Calculated properties

Task: estimate the PBE result for Ba2SiO4 (Cmc21).
Answer: formation energy -2.91 eV atom⁻¹
As measured, Ba2SiO4 (Pnma) has a formation enthalpy of -2284.9 kJ/mol (298 K).

Task: estimate the r²SCAN result for LiScCl₃ (Fddd).
Answer: density 2.51 g/cm^3, cohesive energy Ec 3.98 eV atom⁻¹ and DOS(EF) 0.065 per eV per atom

Task: estimate the r²SCAN result for CoAuTe4 (P2/m) (remark: the magnetic order is undecided).
Answer: total magnetic moment per atom 0.01 μB/atom

Task: estimate the r2SCAN+U result for U₂O₅ (Cmcm).
Answer: total magnetic moment per atom 0.00 μB/atom

Q: What does r²SCAN give for Th₂Os₃Ir₃Si₄ (P6/mmm)?
A: The formation energy is -0.79 eV atom⁻¹.

Task: estimate the rev-vdW-DF2 result for SrIF (P4/nmm).
Answer: vacuum-level shift from one side of a freestanding layer to the other 0.00 eV

Task: estimate the r2SCAN+U result for Cd₂NiO₂(BO₃) (Pbam).
Answer: V/N 11.1 Å³/atom

Task: estimate the r2SCAN+rVV10 result for NaLaZr₂O₆ (R3).
Answer: formation energy -3.50 eV atom⁻¹

Q: What does r²SCAN give for KCuThSe₃ (Cmcm)?
A: The total magnetic moment per atom is 0.00 μB/atom.

Task: estimate the HSE06 result for Cs₂Zn₃S₄ (P4₂/mcm).
Answer: V/N 26.0 Å³/atom

Q: What does r²SCAN give for RbScTiO₄ (I-4)?
A: The V/N is 20.6 Å³/atom.

Task: estimate the r²SCAN result for Sc(OH)₂Br (C2/m).
Answer: density 2.93 g/cm^3, signed distance to the hull of all other phases (positive above) 20 meV/atom and cohesive energy Ec 4.67 eV atom⁻¹

Q: What does r²SCAN give for Mn2CrNbO6 (R3)?
A: The density is 5.27 g/cm^3 and the cohesive energy Ec is 5.76 eV atom⁻¹.

Q: What does r2SCAN+rVV10 give for Ag3BiCl6 (R-3)?
A: The V/N is 25.4 Å³/atom.

Q: What does r2SCAN+U give for Fe₂O₃ (Cm)?
A: The V/N is 11.1 Å³/atom.
When Fe2O3 (R-3c) is measured, the volume is 10.04 Å³/atom (diffraction).

Q: What does r²SCAN give for LiMn₅Au₃ (Amm2)?
A: The density is 10.33 g/cm^3, the cohesive energy Ec is 3.45 eV atom⁻¹ and the DOS(EF) is 0.225 per eV per atom.

Q: What does HSE06 give for Cs₂KTl₂F₅ (P4₂/m)?
A: The calculated electronic band gap is 4.80 eV.

Task: estimate the r²SCAN result for BaRe₂Si₂ (I4/mmm) (species: Sc).
Answer: energy given off on taking up solid Sc 1.86 eV per Sc atom and mass of Sc taken up in step 1 relative to initial sample mass 4.0 %

Q: What does r²SCAN give for KLa₂Cu₂As₃ (R3m)?
A: The V/N is 24.9 Å³/atom.

Task: estimate the r²SCAN result for ordered CdCr₂Se₀.₅S₃.₅ (R3m).
Answer: density 4.41 g/cm^3, signed distance to the hull of all other phases (positive above) 4 meV/atom and cohesive energy Ec 3.80 eV atom⁻¹

Q: What does r²SCAN give for Rb₃NaMgTeO₆ (C2)?
A: The density is 4.93 g/cm^3 and the cohesive energy Ec is 3.78 eV atom⁻¹.

Q: What does r2SCAN+D4 give for SbAs2S3I3 (P21)?
A: The density is 4.36 g/cm^3 and the signed distance to the hull of all other phases (positive above) is 27 meV/atom.

Q: What does G0W0 from r2SCAN, before the exciton give for KGeCl3 (P21/m)?
A: The calculated G₀W₀ quasiparticle gap (excitonic effects neglected) is 6.01 eV.

Task: estimate the r2SCANh result for ordered BaZr₀.₅Ti₀.₅O₃ (Amm2).
Answer: total magnetic moment per atom 0.00 μB/atom

Task: estimate the r²SCAN result for Gd₂Cu₂Cd (P4/mbm).
Answer: max. atomic moment 7.18 μB, net magnetization 1.68 T, unsigned degree of spin polarisation at EF 16 % and energy change from FM to the most stable non-FM ordering 14 meV per magnetic atom

Q: What does r²SCAN give for MnTiN₂ (P2/c)?
A: The total magnetic moment per atom is 0.00 μB/atom.

Q: What does r²SCAN give for Ba₄Fe₄O₁₁ (Amm2)?
A: The total magnetic moment per atom is 0.00 μB/atom.

Task: estimate the r2SCAN+rVV10 result for Mg₂ZnBeTe₄ (I-4).
Answer: V/N 29.0 Å³/atom

Q: What does r²SCAN give for RbSb₂F₇ (C2/m)?
A: The formation energy is -2.60 eV atom⁻¹.

Task: estimate the r²SCAN result for MgAu₂Sn₃Bi₃ (R3m).
Answer: V/N 27.9 Å³/atom

Task: estimate the r2SCANh result for HfSnO₄ (P2₁2₁2).
Answer: V/N 12.0 Å³/atom

Task: estimate the r²SCAN result for Cu₂ZnWO₅ (P4/n).
Answer: K0 111 GPa